| Crystal | Space group | System | Theory | Result | measured |
|---|---|---|---|---|---|
| MgZn2S3 | P3m1 | neutral Zn vacancy (site 1 of 2), under +1% of biaxial strain in the (0001) plane ({111} on the underlying cubic axes), 24-atom cell | DFT (PBE) | calculated largest gap near EF 2.452 eV; calculated HOMO-LUMO energy gap ΔEHL 0.000 eV | - |
| rhombohedral MgZnHf2O6 | R3 | - | HSE06@PBE | calculated largest gap near EF 5.799 eV; calculated HOMO-LUMO energy gap ΔEHL 5.799 eV | - |
| Bi3SbTe6 | - | V_Te^{0} defect (site 4 of 6) in a sheet, 20-atom supercell | rSCAN | calculated largest gap near EF 0.241 eV; calculated HOMO-LUMO energy gap ΔEHL 0.230 eV | - |
| Sb2SSeTe | R3m | neutral S-on-Sb antisite (6-fold site), 35-atom cell | PBE+D3 | calculated largest gap near EF 0.204 eV; calculated HOMO-LUMO energy gap ΔEHL 0.000 eV | - |
| GaAl4As5 | Cm | - | HSE06 hybrid DFT | calculated largest gap near EF 1.975 eV; calculated HOMO-LUMO energy gap ΔEHL 1.975 eV | - |
| trigonal TiSnS4 | P-3m1 | S_Sn^{0} defect, 24-atom supercell at -1.2% (0001) epitaxial strain | HSE06 hybrid DFT | calculated largest gap near EF 0.976 eV; calculated HOMO-LUMO energy gap ΔEHL 0.976 eV | - |
| rhombohedral Ge3Sn3N8 | R-3m | - | DFT (PBEsol) | calculated largest gap near EF 0.499 eV; calculated HOMO-LUMO energy gap ΔEHL 0.499 eV | - |
| corundum-type In2O3 | R-3c | - | PBE0 | calculated largest gap near EF 3.238 eV; calculated HOMO-LUMO energy gap ΔEHL 3.238 eV | band gap = 3.0 eV (corundum type, approximate) |
| rhombohedral RbLuS2 | R-3m | S_i^{0} defect, 28-atom supercell | DFT (PBE) | calculated largest gap near EF 2.422 eV; calculated HOMO-LUMO energy gap ΔEHL 2.422 eV | RbLuS2 (R-3m): band gap = 4.0 eV (doped, band edge in photoluminescence excitation) |
| Sb2Te3 | Pnma | neutral Sb vacancy (7-fold site), 40-atom cell | r2SCAN+rVV10 | calculated largest gap near EF 0.381 eV; calculated HOMO-LUMO energy gap ΔEHL 0.000 eV | undoped Sb2Te3 (rhombohedral, R-3m): band gap = 0.3 eV |
| orthorhombic Sb2SSeI2 | Pmn2_1 | Mg_Sb defect (3-fold site), substituted fraction x = 1/8 | r2SCAN+D3(BJ) | calculated largest gap near EF 1.697 eV; calculated HOMO-LUMO energy gap ΔEHL 0.000 eV | - |
| rocksalt RbI | - | Cu_i^{0} defect, 32-atom supercell | HSE06 hybrid DFT | calculated largest gap near EF 2.837 eV; calculated HOMO-LUMO energy gap ΔEHL 0.847 eV; total spin magnetic moment of the cell 1 μB; maximum spin magnetic moment on a single atom 0.242 μB | undoped RbI (rocksalt, Fm-3m): band gap = 6.1 eV |
| Mg4SnSiO8 | F-43m | neutral O interstitial, 28-atom cell | HSE06@PBE | calculated largest gap near EF 4.389 eV; calculated HOMO-LUMO energy gap ΔEHL 4.389 eV | - |
| Na3BiO4 | Cmmm | N substituting for O (6-fold site), under -0.8% of biaxial strain in the (001) plane (on the ordered crystal's own axes), 25% N | DFT (PBE) | calculated largest gap near EF 1.553 eV; calculated HOMO-LUMO energy gap ΔEHL 0.256 eV | undoped Na3BiO4 (monoclinic, P2/c): band gap = 2.61 eV (powder) |
| SnSSe | P63mc | under +1.6% of biaxial strain in the (0001) plane (on the ordered crystal's own axes) | r2SCAN+D3(BJ) | calculated largest gap near EF 0.681 eV; calculated HOMO-LUMO energy gap ΔEHL 0.681 eV | SnSSe (alloy, P-3m1): band gap = 1.59 eV (nanostructure, diffuse reflectance) |
| monoclinic Si2GeN4 | P2_1/m | C_N defect (site 2 of 4), substituted fraction x = 1/16 | PBE+D3 | calculated largest gap near EF 2.424 eV; calculated HOMO-LUMO energy gap ΔEHL 0.714 eV | - |